Computed values

HSE06 predicts that Au2Ag (100) in Pnma (8.7 Å slab) (remark: doubtful: the k-mesh, or the interpolation on it, may be too coarse) has an E_vac − EF of 4.49 eV.

mBEEF gives SnSe (100) in I4/m (11.4 Å slab) a conduction band minimum below the vacuum level of 3.81 eV. In the lab, SnSe (orthorhombic (GeS-type, Pnma)) shows an electron affinity of 4.03 eV ((100) face, photoemission plus optical absorption).

PBEsol gives Nb4InC2Se (11-20) in P-6m2 (8.1 Å slab) a surface formation energy of 2.28 J/m^2.

HSE06 predicts that BaPdAgZn (11-20) in R3m (9.0 Å slab) has an E_vac − EF of 3.08 eV.

LDA predicts that the (010) surface of La2AgSi in P21/m (8.8 Å film) has an E_vac − EF of 3.13 eV.

HSE06 predicts that MnBiNbO5 in P1 has an a-axis lattice constant of 5.452 Å, a b-axis lattice constant of 7.146 Å and a lattice parameter c of 7.280 Å.

LDA gives the (11-20) surface of KZnSb in P-6m2 (11.2 Å film) a surface formation energy of 0.57 J/m^2.

r²SCAN+SOC predicts that the (11-20) surface of InB2P2As in P3m1 (3.5 Å film) has a computed minimum direct band gap of 1.635 eV.

HSE06 gives SnZrS3 (010) in Pnma (5.5 Å slab) a mean nearest-neighbor separation of 2.472 Å, a vertical distance between the film's topmost and bottommost nuclei of 6.168 Å and a minimum nearest-neighbour distance of 2.385 Å.

HSE06 predicts that BaCoF6 (11-20) in R-3m (10.9 Å slab) (remark: doubtful: the cell isn't fully relaxed) has a surface formation energy of 0.14 J/m^2.

r²SCAN+D3(BJ) predicts that a K_Na center in Cs2NaLi3As2 in Pm (1 in every 4 substituted) (remark: doubtful: it includes the strain energy of another functional's geometry) has a ΔE_sub of 0.38 eV.

PBEsol gives Ni4CuSe8 (001) in F-43m (14.8 Å slab) a surface formation energy of 0.36 J/m^2.

PBEsol predicts that K3VO4 (100) in I-42m (5.6 Å slab) has a surface formation energy of 0.29 J/m^2.

r²SCAN predicts that Be substituting for Al (site 1 of 2) in D022 TaAl3 in I4/mmm (1 in 27) has a DOS within ~0.4 eV of EF of 0.187 states/eV per atom.

HSE06 predicts that a La_Zn (q = 0) center in La3Zn2Ga in Cmmm (24 atoms per supercell) has a DOS within ~0.4 eV of EF of 0.729 states/eV per atom.

PBE0 gives ordered Sn0.375Ge0.625Se in Cm a computed electronic band gap of 2.03 eV.